Task: estimate the PET-MAD-S 1.6 (machine-learned potential) result for RaAlO6I (space group P312).
Answer: shear modulus (VRH average) 50.65 GPa, E_VRH 128.7 GPa, single-crystal elastic constant C11 203.6 GPa, single-crystal elastic constant C12 78.56 GPa, single-crystal elastic constant C13 50.75 GPa and single-crystal elastic constant C33 115.9 GPa

Q: What does HSE06 give for Mg2HgZnTeS3 (space group Cm) (remark: doubtful: it includes the strain energy of another functional's geometry)?
A: The excess enthalpy over a mechanical mixture of I-42m Mg2HgZnS4 and I-42m Mg2HgZnTe4 is 28.52 meV/atom.

Q: What does TASK give for B2PN (space group R3m, no. 160)?
A: The directionally averaged hole effective mass (harmonic mean) is 0.261 m₀.

Task: estimate the vdW-DF3-opt2 result for HfTi2N2 (space group Immm, no. 71).
Answer: calculated band gap Eg 0.00 eV

Q: What does HSE06 give for KRbCu2ZrTe4 (space group P2)?
A: The calculated band gap Eg is 1.94 eV.

Task: estimate the RPA@r2SCAN result for Zn2TiGeO6 (space group R3, no. 146).
Answer: formation energy -2.19 eV/atom

Task: estimate the PBEsol result for Hf2ZrCrN2 (space group Amm2).
Answer: magnetic moment per atom 0.13 Bohr magnetons per atom

Task: estimate the r2SCAN result for La2PdPt (space group Amm2, no. 38).
Answer: volume per atom 25.4 A^3/atom

Task: estimate the r2SCAN+SOC result for CrMo3Ru2 (space group R-3m, no. 166) (remark: doubtful).
Answer: electronic density of states near the Fermi level (within about 0.2 eV) 0.631 states/eV per atom

Q: What does WC give for TiVMo6 (space group P4/mmm)?
A: The calculated band gap Eg is 0.00 eV.

Task: estimate the HSE06 result for antiperovskite Sr3PbO.
Answer: calculated Eg^dir 0.168 eV

Task: estimate the HSE06 result for Mn2AlIn3 (space group Fmmm, no. 69).
Answer: formation energy 0.07 eV/atom

Task: estimate the PBEsol result for La2In2Si3Ge (space group P3m1, no. 156).
Answer: bulk modulus B0 70 GPa

Task: estimate the HSE06 result for BaHSCl (space group P63mc).
Answer: calculated Eg^dir 4.891 eV

Q: What does r2SCAN give for Ti4ZrN4 (space group I4/m)?
A: The bulk modulus B0 is 242 GPa.

Task: estimate the HSE06 result for ScO2 (space group C2/m, no. 12).
Answer: lowest optical phonon frequency at Γ (imaginary shown as negative) 201.6 cm⁻¹

Q: What does HSE06 give for RbKGaF5 (space group Pmmm)?
A: The calculated band gap Eg is 7.99 eV.

In the lab, BiB3O6 (C2) shows a bulk modulus of 38 GPa (high-pressure powder XRD).
Task: estimate the r2SCAN result for α-BiB3O6 (space group C2, no. 5).
Answer: bulk modulus B0 51 GPa

Q: What does PBEsol give for FrK2I2Br (space group Cm, no. 8)?
A: The calculated Eg^dir is 3.615 eV.

Task: estimate the PBEsol result for HfSb2 (space group P4/nmm, no. 129).
Answer: formation energy -0.41 eV/atom

Q: What does PBEsol give for CuPd3Ni4 (space group R-3m)?
A: The bulk modulus B0 is 206 GPa.

Task: estimate the PET-OMAD-S (machine-learned potential) result for BaScIn2 (space group P4/mmm, no. 123).
Answer: formation energy -0.43 eV/atom

Task: estimate the HSE12s result for Zn7Se4S2Te (space group Cm, no. 8).
Answer: calculated Eg^dir 1.980 eV

Q: What does LDA give for Ti3Ir2PtAl3 (space group P-62m, no. 189) (remark: without LO-TO splitting)?
A: The ω_max(Γ) is 391 cm⁻¹.